Within r2SCAN+rVV10, KAgZnTe2 in Cmme is found to have a total magnetic moment per atom of 0.00 μB/atom.

rhombohedral Pb$_{2}$Sb$_{4}$Te$_{2}$Se$_{3}$ in No. 166 was studied in PBE, where its total magnetic moment per atom equals 0.00 μB/atom.

cubic MgRh$_{3}$H (magnesium rhodium hydride) in No. 221 was studied in r2SCAN, where its total magnetic moment per atom equals 0.00 μB/atom.

Within LDA, trigonal LiLuGe$_{2}$O$_{6}$ in No. 163 (compare: mixture) is found to have a LDA equilibrium volume of 9.83 Å^3/atom and an E$_{form}$ calculated within the LDA of -2.568 eV per atom.

TlPaF6 in R-3 was studied in r2SCAN, where its mean atomic volume equals 17.2 Å^3/atom.

Within PBE, orthorhombic LaScTa2N5 in Cmcm is found to have a formation energy from the elements of -1.39 eV per atom.

orthorhombic LiGaSe$_{2}$ (lithium gallium selenide) in No. 33 was studied in r2SCAN, where its bulk elastic modulus equals 39 GPa.

Within r2SCAN, NaCuMn3Se4 in Cmme is found to have a maximum local moment m$_{max}$ of 4.06 μB, a volume magnetization μ$_{0M}$ of 0.00 T and a ferromagnetic stabilization energy relative to the lowest competing magnetic order of -364.8 meV per magnetic atom.

Within HSE06, orthorhombic TlFeS$_{2}$ (thallium iron sulfide) in No. 46 is found to have a maximum local moment m$_{max}$ of 3.67 μB, a volume magnetization μ$_{0M}$ of 0.00 T and a ferromagnetic stabilization energy relative to the lowest competing magnetic order of -394 meV per magnetic atom. When TlFeS2 (C2/m) is measured, the ordered moment is 1.85 μB (powder, for Fe, neutron diffraction).

ZrSiP2N6 in C2/c was studied in r2SCAN, where its mean atomic volume equals 9.5 Å^3/atom.

Mg4SiP4 in P-43m was studied in r2SCAN, where its ρ$_{calc}$ equals 2.19 g/cm^3, its formation energy with respect to competing phases equals 338 meV per atom and its cohesive energy per atom equals 3.14 eV per atom.

Nb3Ni4IrPt2 in C2/m was studied in r2SCAN, where its total magnetic moment per atom equals 0.00 μB/atom.